Computed values

CuAgAl2S2Te2 (C2, No. 5), P1 ordering, 50% unlike pairs by HSE06 -> calculated electronic band gap 1.95 eV
ordered Cs0.25Rb0.25K0.5CaBi (I4mm, No. 107) by SevenNet-l3i5 (machine-learned potential) -> G_H 4.54 GPa, E_Hill 12.41 GPa, elastic tensor component C11 21.61 GPa, elastic tensor component C12 9.36 GPa, elastic tensor component C13 12.87 GPa, elastic tensor component C33 28.78 GPa
LaSc3As4Te4 (Pm, No. 6) by M08-SO (remark: doubtful) -> calculated electronic band gap 2.17 eV
La2CoCuO6 (R-3) by r²SCAN -> formation energy -2.44 eV atom⁻¹
silicon carbide (P3m1, No. 156), uniaxial strain ε = +1% along [1-100] by EV93 -> calculated electronic band gap 1.87 eV; vs expt.: unstrained SiC (phase not stated): band gap 3.3 eV
Ga4Al2As3P3 (P3m1) by PBEsol -> harmonic mean of the directional hole effective masses 0.192 m_e, G_H 45.99 GPa, E_Hill 115.2 GPa, elastic tensor component C11 147.7 GPa, elastic tensor component C12 47.63 GPa
hcp copper (P63/mmc, No. 194) by PET-MAD-S 1.6 (machine-learned potential) -> G_H 48.73 GPa, E_Hill 130.8 GPa, energy relative to fcc 10.66 meV atom⁻¹, ν (Hill average) 0.342, polycrystalline longitudinal elastic wave velocity v_l 4.692 km/s, isotropic aggregate V_S 2.300 km/s; vs expt.: Cu (Fm-3m): shear modulus 44 GPa (approximate value), Young's modulus 117 GPa (bulk material), Poisson's ratio 0.343 (annealed), longitudinal speed of sound 4560 m/s, transverse speed of sound 2.27 km/s (298 K)
C17H10N5O8Te4 (P-1, No. 2) by rMS-RPBEl (remark: doubtful: it includes the strain energy of another functional's geometry) -> formation energy 0.04 eV atom⁻¹
Ca2TaHfO6 (R3) by MACE-MPA-0 (machine-learned potential) -> G_H 56.36 GPa, E_Hill 149.6 GPa, elastic tensor component C11 246.0 GPa, elastic tensor component C12 131.6 GPa, elastic tensor component C13 111.2 GPa, elastic tensor component C33 151.5 GPa
CaMgGe (P-62m, No. 189) by PBE0 (remark: doubtful: the run may have ended in a false, metastable or unconverged electronic or spin state) -> onset energy of strong light absorption (abs. coeff. 10/μm) 1.731 eV, optical reflectivity at a wavelength of 589 nm 59.03 %, RI at 589 nm 5.749, extinction coefficient κ (λ = 589 nm) 3.252, RI at 193 nm 0.985, extinction coefficient κ (λ = 193 nm) 1.932
Pb4CGe3 (P3m1, No. 156) by PBEsol (remark: without LO-TO splitting) -> top zone-centre optical mode 469 1/cm
Mo3P2 (P4/mbm, No. 127) by rev-vdW-DF2 -> DOS within ~0.2 eV of E_F 0.780 states/eV per atom
Zr2V3Mo2 (R-3m, No. 166) by PBEsol -> calculated electronic band gap 0.00 eV
B2 ruthenium aluminide (Pm-3m, No. 221) by HSE06 -> calculated electronic band gap 0.00 eV; vs expt.: band gap 0 eV (metallic, no gap)
Nb2CoIrCu8 (P-4m2, No. 115), fixed Nb2CoIrNi8 cell by PBEsol -> calculated electronic band gap 0.00 eV
Ta2Ag9Ni (P4/mmm, No. 123), fixed Ta2Pt9Ni cell by HSE06 (remark: doubtful) -> net spin moment 0.36 Bohr magnetons per atom